First-principles data

According to PET-OMat-S (machine-learned potential), orthorhombic PtCuF$_{4}$ (Immm, No. 71) has a volume of 13.7 Å³/atom.

According to DFT-r2SCAN, tetragonal ordered Cu$_{4}$Sn$_{0.5}$Ge$_{0.5}$ (P422, No. 89) (uniaxially strained by -0.5% along [110]) has a volume of 14.0 Å³/atom.

At the Hartree-Fock level, Cu2Se (Pn-3m) shows a volume of 27.8 Å³/atom. Experimentally, Cu2Se (F-43m) has a volume of 16.60 Å³/atom (diffraction).

At the DFT-PBEsol level, trigonal AuNi$_{2}$InSn$_{4}$ (P$\bar{3}$m1, No. 164) (biaxially strained by -1% in the (11$\bar{2}$0) plane) shows a volume of 20.1 Å³/atom.

At the HSE06+D3 level, triclinic GeH$_{3}$F$_{2}$NOS (P$\bar{1}$, No. 2) (0.5 GPa) shows a volume of 13.3 Å³/atom.

At the rev-vdW-DF2 level, monoclinic CoGeO$_{2}$ (Cm, No. 8) (remark: not the ground state) shows a volume of 10.9 Å³/atom.

According to DFT-PBEsol, tetragonal Ta$_{5}$Hf$_{2}$ (I4/mmm, No. 139) has a volume of 18.7 Å³/atom.

According to MACE-MPA-0 (machine-learned potential), orthorhombic Ti$_{2}$TaVGe$_{2}$ (Immm, No. 71) has a volume of 16.1 Å³/atom.